Task: estimate the HSE result for WAs2 [P6422] (on the lattice of TaAs2).
Answer: computed electronic band gap 0.00 eV

Q: What does optPBE-vdW give for ZrNaRb2OF5 [#107] (remark: doubtful)?
A: The harmonic mean of the directional hole effective masses is 4.025 mₑ.

Q: What does SevenNet-l3i5 (machine-learned potential) give for AlCuBaSi2 [#119]?
A: The C44 is 35.65 GPa, the Poisson's ratio (Hill) is 0.335, the polycrystalline longitudinal sound velocity is 4.841 km s⁻¹, the speed of sound (shear waves, polycrystal) is 2.413 km s⁻¹ and the θD from the mean sound velocity is 295.6 K.

Task: estimate the GGA-PBEsol result for CuLaO3 [#40] (remark: without LO-TO splitting).
Answer: highest phonon wavenumber at q = 0 (without LO–TO splitting) 651 1/cm

Task: estimate the HSEsol result for Li2Be2PBi [P4mm].
Answer: volume per atom 15.7 Å3/atom

Task: estimate the GGA-PBEsol result for V2ZrHf3N6 [#187].
Answer: B0 283 GPa

Experimentally, unstrained Cu3SbS4 (famatinite, I-42m) has a band gap of 0.74 eV (298 K).
Q: What does HSE give for famatinite Cu3SbS4 [#121] (+1% uniaxial deformation along [100]) (remark: doubtful)?
A: The computed minimum vertical band gap is 0.807 eV.

Task: estimate the SCAN result for Ti2CuRu [#225] (cell parameters taken from RuCuAl2).
Answer: DOS within ~0.2 eV of EF 0.642 states/eV per atom and avg. Fermi velocity vF 3.806 10⁵ m/s

Q: What does r²SCAN0 give for AgAuZnGeTe4 [I-4]?
A: The computed electronic band gap is 1.39 eV.

Task: estimate the r²SCAN+rVV10 result for Mn2B2Si [#65] ((001)-plane biaxial strain: -0.8%).
Answer: volume per atom 8.2 Å3/atom

Task: estimate the GGA-PBEsol result for SrMn2P2 [P-3m1] (remark: without LO-TO splitting).
Answer: highest phonon wavenumber at q = 0 (without LO–TO splitting) 388 1/cm

Task: estimate the GGA-PBEsol result for SnCSi [#44] (remark: without LO-TO splitting).
Answer: highest phonon wavenumber at q = 0 (without LO–TO splitting) 601 1/cm

Q: What does HSE give for Ni3InN [Pm-3m]?
A: The computed electronic band gap is 0.00 eV.

Q: What does r²SCAN+rVV10 give for HfSn2SiO6 [#146]?
A: The harmonic mean of the directional hole effective masses is 0.470 mₑ.

Q: What does GGA-PBEsol give for Ti3TaAl2C2 [P3m1]?
A: The DOS within ~0.2 eV of EF is 0.361 states/eV per atom.

Task: estimate the GGA-PBEsol result for Mg3Au2 [#166].
Answer: volume per atom 19.4 Å3/atom

Q: What does r²SCAN+D3(BJ) give for laitakarite (Bi4Se3) [R-3m] (+3% biaxial strain in the (0001) plane, other dimensions held)?
A: The softest optical mode frequency at q = 0 (negative if unstable) is 17.44 1/cm.

Q: What does SCAN give for PdCaGeSi2 [#107] (remark: doubtful: it includes the strain energy of another functional's geometry)?
A: The ΔEf is -0.55 eV/atom.

Task: estimate the SevenNet-l3i5 (machine-learned potential) result for CuPd6Pt [#225].
Answer: volume per atom 15.1 Å3/atom

Task: estimate the GGA-PBEsol result for Zn2Pb3Te5 [#119] (remark: doubtful).
Answer: ε∞ (isotropic average) 11.38 and long-wavelength index of refraction (isotropic average) 3.374

Q: What does HSE12s give for Mn2N [#194] ((0001)-plane biaxial strain: +3.6%) (remark: without LO-TO splitting)?
A: The highest phonon wavenumber at q = 0 (without LO–TO splitting) is 613 1/cm.

Task: estimate the WC result for Mg2BaP2O8 [#148] (remark: doubtful: it includes the strain energy of another functional's geometry).
Answer: ΔEf -2.78 eV/atom

Q: What does HSE give for Cu3RhPt2 [#123]?
A: The computed electronic band gap is 0.00 eV.

Q: What does r²SCAN0 give for Mg3BeTe4 [#215]?
A: The computed electronic band gap is 4.19 eV.

Q: What does r²SCAN give for Nd3InN [Pm-3m]?
A: The ΔEf is -0.88 eV/atom.

Q: What does r²SCAN give for Al5Ir [#47] ((010)-plane biaxial strain: +1.6%)?
A: The softest optical mode frequency at q = 0 (negative if unstable) is 115.1 1/cm.

Task: estimate the HSE result for SnCdLi2Te3Se [#8].
Answer: computed minimum vertical band gap 1.561 eV

Task: estimate the r²SCAN+D3(BJ) result for Ta2WVS8 [Pmm2].
Answer: unit-cell parameter a 3.259 Å, cell length b 12.22 Å, lattice parameter c 5.643 Å, ρ 6.306 g/cc and mean nearest-neighbour (NN) spacing 2.412 Å

Task: estimate the HSE result for MoW3 [#166].
Answer: ΔEf 0.00 eV/atom

Q: What does r²SCAN give for FeBi3O [#221] (cell parameters taken from Bi3GaO)?
A: The total magnetic moment per atom is 0.63 μ_B/atom.

Task: estimate the GGA-PBEsol result for Al3GaN4 [#215] ((001)-plane biaxial strain: -0.75%).
Answer: softest optical mode frequency at q = 0 (negative if unstable) 242.4 1/cm, isotropic average of the lattice thermal conductivity tensor at 300 K 122.7 W/m-K, κL (⊥ c, 300 K) 120.7 W/m-K, c-axis κ_lat at 300 K 126.7 W/m-K and average lattice thermal conductivity of the isotopically pure crystal at 300 K 128.9 W/m-K

In the lab, unstrained V2ZnO6 (C2/m) shows a band gap of 2.09 eV (powder, diffuse reflectance).
Q: What does HSE give for V2ZnO6 [#5] (+3.6% [010]/[001] shear strain)?
A: The computed electronic band gap is 4.10 eV.